When B2 MgSc is calculated with rVV10, the N(E) within ~0.2 eV of EF is 1.260 states/eV per atom and the mean Fermi velocity ⟨vF⟩ is 3.047 10⁵ m/s.
We ran TPSS on TiNiGeSi (space group Pm, no. 6) (+3% axial strain along [100] at fixed cross-section) and found that its N(E) within ~0.2 eV of EF is 0.588 states/eV per atom.
When rocksalt silver fluoride (space group Fm3̄m, no. 225) is calculated with TPSS (remark: doubtful), the N(E) within ~0.2 eV of EF is 0.121 states/eV per atom.
We ran MS2 on W₂MoC₃ (space group P6̄m2, no. 187) and found that its N(E) within ~0.2 eV of EF is 0.169 states/eV per atom.
We ran MS2 on L12 CuPt₃ (space group Pm3̄m, no. 221) and found that its N(E) within ~0.2 eV of EF is 0.749 states/eV per atom.
When zirconium monosulfide (space group P4/nmm, no. 129) (-1.5% isotropic strain within the (001) plane) is calculated with revPBE, the N(E) within ~0.2 eV of EF is 0.731 states/eV per atom, the strain energy per atom is 6.970 meV/atom and the mean biaxial stress (tension positive) is -3.604 GPa.
When CuRuRhNiAl₄ (space group Pmm2, no. 25) is calculated with DFT-PBEsol, the N(E) within ~0.2 eV of EF is 0.457 states/eV per atom.
We ran vdW-DF2 on PtNiSi (space group P3m1) and found that its N(E) within ~0.2 eV of EF is 0.387 states/eV per atom.
We ran DFT (LDA) on BAlAsSb (space group P3m1) and found that its N(E) within ~0.2 eV of EF is 0.246 states/eV per atom and its mean Fermi velocity ⟨vF⟩ is 5.417 10⁵ m/s.
We ran DFT-r2SCAN on Ni₄Mg₃Si₃ (space group Pm, no. 6) and found that its N(E) within ~0.2 eV of EF is 0.245 states/eV per atom.
We ran rSCAN on PtPdSi₂ (space group Pmc2₁, no. 26) and found that its N(E) within ~0.2 eV of EF is 0.240 states/eV per atom.
When SnWS₂Se₂ (space group P3m1, no. 156) is calculated with rVV10, the N(E) within ~0.2 eV of EF is 0.278 states/eV per atom, the modulus of rigidity (Hill average) is 23.25 GPa, the aggregate Young's modulus Y (VRH) is 58.85 GPa, the elastic constant C11 is 125.0 GPa, the elastic constant C12 is 33.37 GPa and the elastic constant C13 is 17.46 GPa.
When RhCo4Ni (space group P3m1) (+2.25% uniaxial strain along [1-100], other dimensions held) is calculated with DFT-PBEsol, the N(E) within ~0.2 eV of EF is 1.267 states/eV per atom, the electron spin polarization in an energy window around EF is -49.58 %, the highest spin magnetic moment among all atomic sites is 1.744 Bohr magnetons and the axial stress under uniaxial loading (tensile positive) is 8.609 GPa.
When InAlGe (space group P63/mmc) (at 6 GPa) is calculated with DFT-PBE (remark: doubtful), the N(E) within ~0.2 eV of EF is 0.424 states/eV per atom.
We ran DFT-PBE on Sr₂NiCoO₆ (space group P4/mmm, no. 123) (-3.6% isotropic strain within the (100) plane) and found that its N(E) within ~0.2 eV of EF is 0.831 states/eV per atom, its electron spin polarization in an energy window around EF is -77.60 %, its highest spin magnetic moment among all atomic sites is 1.898 Bohr magnetons, its strain energy per atom is 26.90 meV/atom and its mean biaxial stress (tension positive) is -11.03 GPa.
When Y₂FeCo₃B₄ (space group C222, no. 21) is calculated with DFT-r2SCAN, the N(E) within ~0.2 eV of EF is 0.370 states/eV per atom.
When PdIn₂Sn₂ (space group I4mm, no. 107) is calculated with DFT-PBEsol, the N(E) within ~0.2 eV of EF is 0.484 states/eV per atom.
We ran rev-vdW-DF2 on Sn₅Ge₃ (space group Cm, no. 8) ([010] axis strained uniaxially by +3%) and found that its N(E) within ~0.2 eV of EF is 0.108 states/eV per atom.
When RuRhGa₂ (space group Fm3̄m, no. 225) (lattice fixed to that of RuCoGa₂) is calculated with WC, the N(E) within ~0.2 eV of EF is 0.254 states/eV per atom and the mean Fermi velocity ⟨vF⟩ is 8.482 10⁵ m/s.
When HfNbO₄ (space group P4̄m2, no. 115) (pressure: 6 GPa) is calculated with DFT-PBEsol, the N(E) within ~0.2 eV of EF is 0.654 states/eV per atom.
When Fe3Co2Pd (space group P-3m1) is calculated with DFT-r2SCAN, the N(E) within ~0.2 eV of EF is 0.982 states/eV per atom, the electron spin polarization in an energy window around EF is -73.55 % and the highest spin magnetic moment among all atomic sites is 3.116 Bohr magnetons.
When Tl2SbBr (space group P-6m2) is calculated with DFT (LDA), the N(E) within ~0.2 eV of EF is 0.323 states/eV per atom.
When Heusler LuCu₂In (space group Fm3̄m, no. 225) is calculated with DFT-PBEsol, the N(E) within ~0.2 eV of EF is 0.329 states/eV per atom and the mean Fermi velocity ⟨vF⟩ is 7.258 10⁵ m/s.
We ran DFT (LDA) on B2 iron monoaluminide and found that its N(E) within ~0.2 eV of EF is 1.013 states/eV per atom, its mean Fermi velocity ⟨vF⟩ is 3.342 10⁵ m/s, its electron spin polarization in an energy window around EF is -73.09 % and its highest spin magnetic moment among all atomic sites is 0.750 Bohr magnetons. As measured, it has an ordered moment of 0 μB (for Fe).